According to rigid-ion Morse (force field), ramsdellite TiO$_{2}$ (P = 5 GPa) has a volume of 11.0 Å³ per atom. Measurements on TiO2 (Pnma) at ambient pressure find a volume of 11.43 Å³/atom (diffraction).
At the r2SCAN+D3(BJ)-ATM level, SnCdPAs (R3m, No. 160) shows a volume of 26.8 Å³ per atom.
At the HSE12 level, In$_{4}$HgSb$_{4}$S (R3m, No. 160) (ε_[1$\bar{1}$00] = +1%, uniaxial) shows a volume of 33.3 Å³ per atom.
According to r²SCAN, MoTa$_{2}$B$_{4}$ (Immm, No. 71) has a volume of 10.1 Å³ per atom.
At the SevenNet-l3i5 (machine-learned potential) level, RuWHfC (P$\bar{6}$m2, No. 187) shows a volume of 13.9 Å³ per atom.
At the rVV10 level, HfGe$_{3}$S$_{2}$Se$_{6}$ (Pm, No. 6) shows a volume of 23.9 Å³ per atom.
According to GGA-PBEsol, K$_{2}$Rb$_{2}$SeS (Pmn2$_{1}$, No. 31) ((010) biaxial strain, ε = +0.5%) has a volume of 33.5 Å³ per atom.
At the HSE06+D3 level, AuS$_{2}$Cl (C222$_{1}$, No. 20) shows a volume of 25.2 Å³ per atom.
At the HSE level, SnCu$_{2}$BeSe$_{3}$S (P1, No. 1) shows a volume of 20.9 Å³ per atom.
At the PET-MAD-S 1.6 (machine-learned potential) level, SnPb$_{4}$BaS$_{6}$ (C2/m, No. 12) shows a volume of 27.6 Å³ per atom.
At the TM level, Pb$_{2}$AgYS$_{4}$ (P2/m, No. 10) shows a volume of 23.5 Å³ per atom.
At the GGA-PBEsol level, K3NaMoWO8 (P3m1) shows a volume of 17.1 Å³ per atom.
At the PET-OMat-S (machine-learned potential) level, NbZrAs (I4/mmm, No. 139) shows a volume of 18.6 Å³ per atom.
According to PET-OMat-S+D3(BJ) (machine-learned potential), Ag$_{3}$Na$_{3}$As$_{2}$ (R$\bar{3}$m, No. 166) has a volume of 22.2 Å³ per atom.
According to LDA, In$_{2}$RuFeSc$_{2}$ (Amm2, No. 38) has a volume of 16.8 Å³ per atom.
According to AM05, InNaS$_{2}$ (R3m, No. 160) has a volume of 21.6 Å³ per atom. Measurements on InNaS2 (R-3m) find a volume of 20.76 Å³/atom (diffraction).
At the vdW-DF2 level, VNb$_{4}$ZrN$_{6}$ (R3, No. 146) shows a volume of 11.3 Å³ per atom.
According to r²SCAN, cubic antiperovskite Ca3GeO (Pm-3m) (+1.5% uniaxial strain along [001]) has a volume of 21.0 Å³ per atom. Experiment gives unstrained Ca3GeO (Pm-3m) a volume of 21.14 Å³/atom (diffraction).
According to r²SCAN, CdZn2SSe2 (Cm) has a volume of 23.4 Å³ per atom.
According to r²SCAN, Y$_{3}$LaSe$_{6}$ (Fdd2, No. 43) has a volume of 30.4 Å³ per atom.
At the MACE-MPA-0 (machine-learned potential) level, antiperovskite Sc3InN (Pm-3m) shows a volume of 17.9 Å³ per atom. Experiment gives it a volume of 17.60 Å³/atom (diffraction).
At the r²SCAN level, AlGa$_{2}$As$_{3}$ (P6$_{3}$mc, No. 186) shows a volume of 22.8 Å³ per atom.
At the r2SCAN+SOC level, LaBa$_{3}$ (Cmmm, No. 65) shows a volume of 55.4 Å³ per atom.
At the r²SCAN level, TaSi$_{2}$C$_{3}$ (P3m1, No. 156) shows a volume of 11.6 Å³ per atom.
At the r²SCAN level, Al$_{3}$Cu$_{3}$NbMo (P4mm, No. 99) shows a volume of 14.2 Å³ per atom.
At the AM05 level, Sr4GeTeI2 (P2/m) shows a volume of 38.1 Å³ per atom.
According to GGA-PBEsol, α-AgGaO2 (R-3m) (-3% uniaxial strain along [1-100]) has a volume of 11.8 Å³ per atom. As measured, unstrained AgGaO2 (Pna21) has a volume of 13.59 Å³/atom (293 K, diffraction).
According to GGA-PBEsol, Al$_{6}$GaN$_{3}$As$_{4}$ (C2/m, No. 12) has a volume of 15.2 Å³ per atom.
At the PET-OMAD-S (machine-learned potential) level, Ru$_{2}$ZrLu (Fm$\bar{3}$m, No. 225) shows a volume of 17.2 Å³ per atom.
At the HISS level, Fe2CoPtNi2 (P4mm) (-1.6% biaxial strain in the (110) plane) (remark: doubtful: it relaxed to a cell whose proportions differ from the given one's by over 8%) shows a volume of 13.0 Å³ per atom.
At the GGA-PBEsol level, Ti4ZnInC2 (P-6m2) shows a volume of 14.1 Å³ per atom.
According to GGA-PBEsol, GaCd$_{2}$Au (R3m, No. 160) has a volume of 21.1 Å³ per atom.